SmCrB4 in Pbam
functional: r2SCAN
K0: 198 GPa

Ta4W in I4/m
functional: r2SCAN+rVV10
K0: 223 GPa

Ca3TeO6 in R-3
functional: r2SCAN
K0: 112 GPa

Sc5Ru3 in P63/mcm
functional: r2SCAN
K0: 105 GPa

NiSnF4 in P-1
functional: r2SCAN+U
K0: 38 GPa

Tb2Al3Ge4 in Cmce
functional: PBEsol
K0: 84 GPa

CsLiBrCl in P4/nmm
functional: r2SCAN+rVV10
K0: 20 GPa

Ir3Te8 in R-3
functional: r2SCAN
K0: 75 GPa

V4C3H in R-3m
functional: r2SCAN
K0: 274 GPa

BaRh3Ga2 in P6/mmm
functional: r2SCAN
K0: 126 GPa

Fe2Co4GaSi in R-3m
functional: r2SCAN
K0: 222 GPa

Y2Co3Ga9 in Cmcm
functional: r2SCAN
K0: 121 GPa

Sr2CaCu6(BO3)6 in C2
functional: r2SCAN+U
K0: 87 GPa

gamma-GeTe
functional: r2SCAN+rVV10
K0: 29 GPa
measured: GeTe (R3m): bulk modulus = 36.7 GPa (resonant ultrasound spectroscopy at room temperature)

KBaBP2O8 in Cc
functional: r2SCAN
K0: 68 GPa

TbRhO3 in Pnma
functional: r2SCAN+rVV10
K0: 215 GPa